In experiments on AlScO3 (Pnma), the bulk modulus is 218 GPa (isothermal equation of state from diffraction to 5.2 GPa).
Task: estimate the GGA-PBEsol result for AlScO3 (P3m1).
Answer: bulk modulus 97 GPa

Task: estimate the GW (G0W0 from PBE) result for trigonal ordered In0.25Sc0.25Al0.5N (P3m1).
Answer: calculated energy gap 2.6 eV

Task: estimate the GGA-PBE result for orthorhombic TaVSe5 (Pmm2).
Answer: ρ 4.307 g/cm3, mean nearest-neighbor separation 2.342 Å, length of lattice vector a 4.541 Å, cell length b 15.20 Å, cell parameter along the c axis 7.004 Å and first-shell ⟨d⟩ at the Se site 2.451 Å

Task: estimate the GGA-PBEsol result for trigonal Sn2GeS3 (P-3m1).
Answer: formation energy per atom -0.4 eV/atom

Q: What does GGA-PBEsol give for rhombohedral LaAgO2 (R-3m)?
A: The ρ is 6.120 g/cm3, the mean nearest-neighbor separation is 2.115 Å, the length of lattice vector a is 3.796 Å, the cell parameter along the c axis is 18.19 Å and the average distance from the La site to its 6 nearest neighbors is 2.415 Å.

Task: estimate the PBE+U result for monoclinic Mn5SbFe2O12 (Cm).
Answer: maximum local spin moment 4.290 μ_B

Q: What does GGA-PBEsol give for monoclinic Hf2NbVN4 (C2/m) (+1.6% uniaxial deformation along [010], cell otherwise fixed)?
A: The mean nearest-neighbor separation is 2.167 Å, the minimum first-shell distance around N is 2.156 Å and the distance from nitrogen to the furthest atom in its first coordination sphere is 2.245 Å.

Task: estimate the GGA-PBE result for NiAu2InSn (P3m1).
Answer: near-Fermi-level density of states (DOS, window half-width ≈ 0.2 eV) 0.427 states/eV per atom

When KTa0.5Nb0.5O3 (alloy) is measured, the band gap is 3.6 eV.
Task: estimate the PBE0@PBE result for rhombohedral ordered KTa0.5Nb0.5O3 (R3m).
Answer: calculated energy gap 4.8 eV

Task: estimate the GGA-PBE result for rhombohedral PtNi2TeO6 (R3) (-1.6% [11-20] uniaxial strain).
Answer: maximum local spin moment 1.545 μ_B, elastic strain energy 1.136 meV/atom and uniaxial stress (+ tensile, − compressive) -1.856 GPa

Q: What does r²SCAN give for monoclinic ordered Cd0.5Zn0.5Te (Cm)?
A: The V/N is 32 A^3/atom.

Q: What does GGA-PBE give for hexagonal ordered Hf0.5Zr0.5 (P-6m2)?
A: The V/N is 23 A^3/atom.

Task: estimate the MACE-MPA-0 (machine-learned potential) result for tetragonal Ca2MgPbGe2 (I-4).
Answer: bulk modulus 37 GPa

Q: What does SevenNet-l3i5+D3(BJ) (machine-learned potential) give for Sc2HfGeO7 (Cmc21)?
A: The wavenumber of the lowest-lying optical phonon at the Brillouin zone centre (negative if imaginary) is -81.05 cm⁻¹.

As measured, CdTiO3 (R-3) has a density of 5.8 g/cm³ (ilmenite) and a = 5.248, c = 14.906 Å (ilmenite, low-temperature form).
Task: estimate the GGA-PBEsol result for ilmenite CdTiO3 (R-3).
Answer: ρ 5.908 g/cm3, mean nearest-neighbor separation 1.950 Å, length of lattice vector a 5.237 Å, cell parameter along the c axis 14.79 Å and shortest interatomic distance involving Cd 2.207 Å

Q: What does SevenNet-l3i5+D3(BJ) (machine-learned potential) give for α-NaOH (P21/m before relaxation)?
A: The ΔE (vs. Cmcm phase) is 0.00 meV/atom.

Q: What does MACE-MPA-0 (machine-learned potential) give for rhombohedral ordered CdHf0.5Ti0.5O3 (R3)?
A: The V/N is 13 A^3/atom.

Q: What does SevenNet-l3i5 (machine-learned potential) give for tetragonal InAlO3 (I4/mcm)?
A: The V/N is 10 A^3/atom.

Task: estimate the GGA-PBE result for tetragonal Ag2MnGeS4 (I-42m) (remark: not the ground state).
Answer: effective mass of electrons 0.15 m₀

Q: What does r²SCAN give for Tl3SbS3 (R3m) (+0.75% uniaxial strain along [11-20])?
A: The V/N is 29 A^3/atom.

Q: What does PET-OMAD-S (machine-learned potential) give for rhombohedral In2PN (R3m)?
A: The V/N is 20 A^3/atom.

Task: estimate the MACE-MPA-0 (machine-learned potential) result for Co3Pt3Cu2 (R3m).
Answer: elastic tensor component C44 61.95 GPa

Q: What does r²SCAN give for ilmenite-type NaBiO3?
A: The formation energy per atom is -1.3 eV/atom.

Task: estimate the WC result for rhombohedral TaNbV3Mn (R3m) (+2% biaxial (0001) strain at constant perpendicular cell length).
Answer: near-Fermi-level density of states (DOS, window half-width ≈ 0.2 eV) 0.520 states/eV per atom